{"formula": "orthorhombic TaMoC2", "sg": "Pmm2", "xc": "SevenNet-l3i5 (machine-learned potential)", "remark": "without LO-TO splitting", "highest phonon wavenumber at q = 0 (without LO–TO splitting) [cm⁻¹]": 550}
{"formula": "orthorhombic GeSi7", "sg": "Cmm2", "case": "at 3 GPa", "xc": "PET-OMAD-S (machine-learned potential)", "remark": "without LO-TO splitting", "highest phonon wavenumber at q = 0 (without LO–TO splitting) [cm⁻¹]": 530}
{"formula": "3R-AgAlO2", "xc": "DFT (PBE)", "remark": "without LO-TO splitting", "highest phonon wavenumber at q = 0 (without LO–TO splitting) [cm⁻¹]": 670, "measured": "highest zone-centre phonon = 711 cm⁻¹ (3-layer polytype, powder, Raman)"}
{"formula": "SnO2", "sg": "P6222", "xc": "PET-MAD-S 1.6+D3(BJ) (machine-learned potential)", "remark": "without LO-TO splitting", "highest phonon wavenumber at q = 0 (without LO–TO splitting) [cm⁻¹]": 924, "measured": "SnO2 (rutile, P42/mnm): highest zone-centre phonon = 779.5 cm⁻¹ (powder, 80 K, Raman spectroscopy)"}
{"formula": "rhombohedral GaAlO3", "sg": "R-3", "xc": "DFT (PBEsol)", "remark": "without LO-TO splitting", "highest phonon wavenumber at q = 0 (without LO–TO splitting) [cm⁻¹]": 703}
{"formula": "CdMgTe2", "sg": "P3m1", "case": "+0.8% biaxial strain in the (0001) plane", "xc": "DFT (PBEsol)", "remark": "without LO-TO splitting", "highest phonon wavenumber at q = 0 (without LO–TO splitting) [cm⁻¹]": 241}
{"formula": "BaSrReSnO6", "sg": "P3m1", "xc": "MACE-MPA-0 (machine-learned potential)", "remark": "without LO-TO splitting", "highest phonon wavenumber at q = 0 (without LO–TO splitting) [cm⁻¹]": 754}
{"formula": "Ta2NbAsO10", "sg": "Pm", "xc": "PET-OMat-S (machine-learned potential)", "remark": "without LO-TO splitting", "highest phonon wavenumber at q = 0 (without LO–TO splitting) [cm⁻¹]": 907}
{"formula": "Sc2Se2Te", "sg": "R3m", "case": "-1.5% biaxial strain in the (0001) plane", "xc": "MACE-MPA-0+D3(BJ) (machine-learned potential)", "remark": "without LO-TO splitting", "highest phonon wavenumber at q = 0 (without LO–TO splitting) [cm⁻¹]": 275}
{"formula": "YGa2N3", "sg": "Immm", "xc": "WC", "remark": "without LO-TO splitting", "highest phonon wavenumber at q = 0 (without LO–TO splitting) [cm⁻¹]": 605}
{"formula": "hcp Hf", "sg": "P6_3/mmc", "xc": "r2SCAN meta-GGA", "remark": "without LO-TO splitting", "highest phonon wavenumber at q = 0 (without LO–TO splitting) [cm⁻¹]": 94}
{"formula": "hexagonal SnMoS4", "sg": "P-6m2", "case": "+1.5% biaxial strain in the (0001) plane, other dimensions held", "xc": "PET-MAD-S 1.6+D3(BJ) (machine-learned potential)", "remark": "without LO-TO splitting", "highest phonon wavenumber at q = 0 (without LO–TO splitting) [cm⁻¹]": 403}
{"formula": "rhombohedral Sb", "sg": "R-3m", "case": "+2% biaxial strain in the (0001) plane", "xc": "PBE+D3", "remark": "without LO-TO splitting", "highest phonon wavenumber at q = 0 (without LO–TO splitting) [cm⁻¹]": 138, "measured": "unstrained Sb (R-3m): highest zone-centre phonon = 155.8 cm⁻¹ (single crystal, 7 K, femtosecond pump-probe reflectivity)"}
{"formula": "rhombohedral CdHgS2", "sg": "R3m", "xc": "PET-OMat-S (machine-learned potential)", "remark": "without LO-TO splitting", "highest phonon wavenumber at q = 0 (without LO–TO splitting) [cm⁻¹]": 275}
{"formula": "tetragonal MnFe", "sg": "P4/mmm", "xc": "DFT-LDA", "remark": "doubtful; without LO-TO splitting", "highest phonon wavenumber at q = 0 (without LO–TO splitting) [cm⁻¹]": 183}
{"formula": "rhombohedral Cd2SeTe", "sg": "R3m", "case": "+2% biaxial strain in the (0001) plane, other dimensions held", "xc": "PET-MAD-S 1.6+D3(BJ) (machine-learned potential)", "remark": "without LO-TO splitting", "highest phonon wavenumber at q = 0 (without LO–TO splitting) [cm⁻¹]": 164}
{"formula": "In3GaSb4", "sg": "P-43m", "xc": "DFT (PBEsol)", "remark": "without LO-TO splitting", "highest phonon wavenumber at q = 0 (without LO–TO splitting) [cm⁻¹]": 192}
{"formula": "orthorhombic WNbSi2", "sg": "Immm", "xc": "DFT (PBEsol)", "remark": "without LO-TO splitting", "highest phonon wavenumber at q = 0 (without LO–TO splitting) [cm⁻¹]": 404}
{"formula": "LiMgAuSn", "sg": "F-43m", "case": "on the lattice of LiMgPdSn", "xc": "DFT (PBEsol)", "remark": "without LO-TO splitting", "highest phonon wavenumber at q = 0 (without LO–TO splitting) [cm⁻¹]": 338}
{"formula": "Zr2PtAg", "sg": "P4/mmm", "xc": "PET-OMat-S (machine-learned potential)", "remark": "without LO-TO splitting", "highest phonon wavenumber at q = 0 (without LO–TO splitting) [cm⁻¹]": 184}
{"formula": "rhombohedral V2O5", "sg": "R-3m", "xc": "DFT (PBE)", "remark": "without LO-TO splitting", "highest phonon wavenumber at q = 0 (without LO–TO splitting) [cm⁻¹]": 1032, "measured": "V2O5 (layered V2O5 (PDF 41-1426), Pmmn): highest zone-centre phonon = 996 cm⁻¹ (powder, operando Raman spectroscopy)"}
{"formula": "Cd3ZnTe4", "sg": "Pm", "xc": "PET-MAD-S 1.6 (machine-learned potential)", "remark": "without LO-TO splitting", "highest phonon wavenumber at q = 0 (without LO–TO splitting) [cm⁻¹]": 171}
{"formula": "β-MoSi2", "sg": "P6_222", "case": "+2% biaxial strain in the (0001) plane", "xc": "PET-OMat-S (machine-learned potential)", "remark": "without LO-TO splitting", "highest phonon wavenumber at q = 0 (without LO–TO splitting) [cm⁻¹]": 413, "measured": "unstrained MoSi2 (I4/mmm): highest zone-centre phonon = 440 cm⁻¹ (Raman scattering)"}
{"formula": "GaAl3N4", "sg": "Pm", "case": "-1% biaxial strain in the (010) plane", "xc": "r2SCAN meta-GGA", "remark": "without LO-TO splitting", "highest phonon wavenumber at q = 0 (without LO–TO splitting) [cm⁻¹]": 760}